{"compound": "MoGeSi", "space_group": "I4mm, #107", "method": "PET-OMat-S (machine-learned potential)", "bulk modulus [GPa]": 175}
{"compound": "cesium hexafluoroantimonate (11-20) surface", "space_group": "R-3, #148", "system": "t_film = 12.2 Å", "method": "HSE06@PBE", "calculated band gap [eV]": 7.4}
{"compound": "low cristobalite (silica)", "experimental value": "formation enthalpy = -909.5 kJ/mol (α-cristobalite, 298 K)", "method": "SCAN", "remark": "doubtful: it includes the strain energy of another functional's geometry", "formation energy [eV/atom]": -3.1}
{"compound": "LaMn2Ge2", "space_group": "I4/mmm, #139", "experimental value": "ordered moment = 3 μB (for Mn, 2 K, neutron diffraction)", "method": "GGA-PBEsol", "density of states within about 0.4 eV of the Fermi level [states/eV per atom]": 0.683, "spin polarisation near the Fermi level [%]": -22.46, "largest spin moment on one atom [μB]": 1.958}
{"compound": "orthorhombic germanium monosulfide", "space_group": "Pnma, #62", "experimental value": "formation enthalpy = -69 kJ/mol (orthorhombic)", "method": "rev-vdW-DF2", "formation energy [eV/atom]": -0.4}
{"compound": "Ti2SiGe3 (100) surface", "space_group": "C2, #5", "system": "t_film = 4.3 Å", "method": "GGA-PBEsol", "density of states within about 0.2 eV of the Fermi level [states/eV per atom]": 0.754}
{"compound": "HfZrN2", "space_group": "P4/mmm, #123", "system": "neutral vacancy on the Hf sublattice (V_Hf), +1% biaxial strain in the (001) plane, 32-atom supercell", "method": "GGA-PBE", "density of states within about 0.4 eV of the Fermi level [states/eV per atom]": 0.301}
{"compound": "HfZrBr7Cl", "space_group": "P1, #1", "method": "DFT-LDA", "remark": "doubtful: it includes the strain energy of another functional's geometry", "formation energy [eV/atom]": -1.8}
{"compound": "alumina", "system": "(0001)-cut slab, thickness ≈ 9 Å", "method": "optB88-vdW", "electron affinity [eV]": 1.9}
{"compound": "MnBiRu2O6", "space_group": "R3, #146", "method": "GGA-PBEsol", "magnetic moment [μB/atom]": 0.2}
{"compound": "Ca4PSbO (100) surface", "space_group": "I4mm, #107", "system": "t_film = 4.5 Å", "method": "DFT-LDA", "electron affinity [eV]": 0.6}
{"compound": "Sr4Fe2NiPtO12", "space_group": "I4/mmm, #139", "method": "GGA-PBE", "remark": "doubtful: the cell and its end members may not have kept one structure", "energy of mixing from Sr2FeNiO6 and Sr2FePtO6 in the P4/mmm structure [meV/atom]": -19.93}